With HSE06, we obtain for Y2OsPt3Si4 (space group P-4m2) (+1.2% biaxial strain in the (001) plane) a computed E_g of 0.00 eV.
With HSEsol, we obtain for Rb2SeCl6 (space group Fm-3m) a computed E_g of 3.26 eV.
With r²SCAN, we obtain for MoFeIr2 (space group P4/mmm) (+2.4% uniaxial strain along [001], other dimensions held) a computed E_g of 0.00 eV.
With LDA, we obtain for HfV2SiC4 (space group P3m1) (at 4 GPa) a computed E_g of 0.00 eV.
Calculations on PdN2F14 (space group I4/m) (+4.5% biaxial strain in the (001) plane) with HSE06+D3 yield a computed E_g of 4.71 eV.
With HSE06+D3, we obtain for CClN (space group I4mm) (at 4 GPa) a computed E_g of 6.02 eV.
Calculations on Ni3AgSn2Sb (space group Cm) with HSE06 yield a computed E_g of 0.00 eV.
With GGA-PBEsol, we obtain for BaPbO2 (space group P4/mmm) a computed E_g of 0.54 eV.
Calculations on SnSiO3 (space group R3m) with HSE06 yield a computed E_g of 1.84 eV.
With M06-SX, we obtain for MgIn2SnN4 (space group I-42m) (on the lattice of MgIn2GeN4) a computed E_g of 2.05 eV.
With r²SCAN+D3(BJ), we obtain for Bi4Se3Te3 (space group R-3m) a computed E_g of 0.59 eV.
With HISS, we obtain for Mo2Se3Te (space group R3m) a computed E_g of 0.94 eV. Experiment gives Mo2Se3Te (alloy, P63/mmc) an optical gap of 1.42 eV (1 layer, photoluminescence peak).